Calculations on TaIr2Cu (space group I4/mmm) with BLYP yield a ΔHf of -0.5 eV/atom.
Calculations on ordered YSc0.5In0.5N2 (space group Pmmm, no. 47) with SCAN+rVV10 (remark: doubtful: it includes the strain energy of another functional's geometry) yield a ΔHf of -1.5 eV/atom.
In experiments on unstrained Mg2PN3 (Cmc21), the volume is 10.87 Å³/atom (diffraction). Calculations on Mg2PN3 (space group Cmc21) (-0.5% uniaxial strain along [001]) with SCAN+rVV10 yield a volume of 11 Å³ per atom.
Calculations on Hf5Cd (space group P4/mmm, no. 123) with r2SCAN yield an a-axis lattice constant of 3.160 Å, a c lattice constant of 13.22 Å, a volumetric mass density of 12.63 g cm⁻³, a mean nearest-neighbor separation of 3.120 Å, a shortest center-to-vertex distance in the Hf coordination polyhedron of 3.110 Å and a maximum distance from Hf to its first-shell neighbors of 3.185 Å.
Calculations on Na4Be4AsP3 (space group Imm2) with PBEsol yield a volume of 17 Å³ per atom.
Calculations on In5NAs4 (space group Imm2, no. 44) with PBEsol yield a volume of 25 Å³ per atom.
Calculations on MgBeSe2 (space group P-4m2, no. 115) with LDA (remark: doubtful: the cell and its end members may not have kept one structure) yield an E_mix (ref. MgSe and BeSe, both F-43m) of 71.78 meV atom⁻¹.
Calculations on Ni6GeSi2 (space group P-6, no. 174) with AM05 yield a ΔHf of -0.6 eV/atom.